DFT results

r²SCANh run on BaO (space group Cmcm) finished: calculated least direct gap = 4.00 eV, density = 5.79 g/cm³, energy above competing phases = 118 meV/atom; vs measured: BaO (NaCl type, Fm-3m): smallest direct gap 3.98 eV (single crystal, 2 K, direct gap at X point); BaO (rock salt, Fm-3m): density 5.992 g/cm³ (298 K, X-ray density)
DFT (r2SCAN) run on Sr2FeTcO6 (space group C2/m) finished: net magnetic moment = 0.10 μB/atom
hybrid DFT (HSE06) run on strontium tetraborate (space group Pmn2_1) finished: calculated least direct gap = 9.56 eV, density = 4.02 g/cm³, energy above competing phases = -6 meV/atom; vs measured: density 4.01 g/cm³ (orthorhombic, single crystal)
LAK run on Li7P5 (space group Cm) finished: formation energy = -0.61 eV/atom
DFT (r2SCAN) run on Tl2PdSe2 (space group Pbam) finished: formation energy = -0.45 eV/atom
derived from the RPA on formation and cohesion (on PBEsol's orbitals) run on orthorhombic beryllium silicon nitride (space group Pna2_1) finished: formation energy per N atom by the RPA = -2.63 eV
DFT (r2SCAN) run on Co3Se2 (space group C2) (remark: the magnetic order is undecided) finished: net magnetic moment = 0.43 μB/atom
DFT (PBE) run on TmYb2NbO6 (space group P21/c) finished: formation energy = -3.10 eV/atom
DFT (r2SCAN) run on LaMnPN (space group P4/nmm) finished: formation energy = -1.24 eV/atom
DD-RSH-CAM with spin-orbit coupling run on cubic caesium potassium antimonide finished: calculated band gap = 1.98 eV; vs measured: band gap 1.0 eV (cubic, p-type photocathode)
DFT (PBE) run on FeCoBeSi (space group P4/nmm) finished: density = 6.51 g/cm³, energy above competing phases = -13 meV/atom, cohesive energy = 5.06 eV/atom, states at Fermi level = 0.67 per eV per atom
r²SCAN+rVV10 run on beta-trimagnesium diarsenide (space group P-3m1) finished: density = 3.52 g/cm³, energy above competing phases = 20 meV/atom, cohesive energy = 3.07 eV/atom; vs measured: Mg3As2 (Mn2O3 type, Ia-3): density 3.148 g/cm³
r²SCAN+rVV10 run on VOCl2 (space group Imm2) finished: largest atomic moment = 0.68 μB, magnetisation = 0.00 T, lead of parallel spins over the best other order = -10 meV per magnetic atom
DFT (r2SCAN) run on Ti2Ta3Si3 (space group P6_3/mcm) finished: formation energy = -0.68 eV/atom
r²SCAN+U run on MgAlCrO4 spinel (space group Imma) finished: density = 4.08 g/cm³, energy above competing phases = 31 meV/atom
hybrid DFT (HSE06) run on LiGe2N3 (space group Cmc2_1) finished: calculated band gap = 4.38 eV; vs measured: band gap 3.9 eV (powder, diffuse reflectance)
DFT (r2SCAN) run on Mn2Rh4GaGe (space group P4/nmm) finished: net magnetic moment = 1.15 μB/atom
r²SCAN+rVV10 run on bismuth(III) iodide (space group P-31m) finished: density = 5.69 g/cm³, cohesive energy = 2.24 eV/atom; vs measured: BiI3 (R-3): cohesive energy 1.62 eV per atom (heats of formation); BiI3 (hexagonal, R-3): density 5.778 g/cm³ (288 K)
DFT (r2SCAN) run on Si3As4O12 (space group R3) finished: net magnetic moment = 0.00 μB/atom
DFT (r2SCAN) run on Cr3MnB2 (space group Fdd2) finished: volume = 9.3 Å³/atom
r²SCAN+rVV10 run on RbAl2TaTe6 (space group P1) finished: density = 5.03 g/cm³, energy above competing phases = 116 meV/atom, cohesive energy = 3.70 eV/atom
r²SCAN+rVV10 run on BeMn4Se5 (space group I-4) finished: density = 4.53 g/cm³, energy above competing phases = 38 meV/atom, cohesive energy = 4.02 eV/atom
DFT (r2SCAN) run on Ba4Cu2InVO10 (space group Fmm2) finished: bulk modulus = 99 GPa
DFT (r2SCAN) run on AgLuS2 (space group P2_1/c) finished: net magnetic moment = 0.00 μB/atom